First-principles data

orthorhombic Rb4Tl2PbHg8CdS16 in F222, #22
functional: DFT-HSE06
calculated E_gap: 1.64 eV

KVN2 in C2/c
functional: DFT-HSE06
calculated E_gap: 1.95 eV

tetragonal Nb3Ir2PtAl2Sb in I-4m2, #119
functional: r2SCANh
calculated E_gap: 0.41 eV

orthorhombic calcium silicon nitride
functional: DFT-HSE06
calculated E_gap: 4.83 eV
observed: optical gap = 4.16 eV (orthorhombic, powder, diffuse reflection spectrum)

orthorhombic SrLaYO4 in Pnma, #62
functional: DFT-HSE06
calculated E_gap: 4.85 eV

Ca9As2Se6 in Cmcm
functional: DFT-HSE06
calculated E_gap: 1.99 eV

orthorhombic K3TlNbO3F3 in Aem2, #39
functional: DD-r2SCANH with spin-orbit coupling
calculated E_gap: 4.64 eV

triclinic Pr6OsBr10 in P-1, #2
functional: DFT-HSE06
remark: 4f levels left out
calculated E_gap: 0.48 eV

tetragonal SnPBr in P41, #76
functional: DFT-HSE06
calculated E_gap: 1.24 eV

monoclinic Ga6SbIO14F2 in C2/m, #12
functional: optB86b-vdW
calculated E_gap: 0.52 eV

trigonal La4Ir2O9 in P321, #150
functional: DFT-HSE06
calculated E_gap: 3.22 eV

RbTaN2 in Pna21
functional: DFT-r2SCAN
calculated E_gap: 2.70 eV
observed: RbTaN2 (Pbca): band gap = 2.5 eV (powder, diffuse reflectance)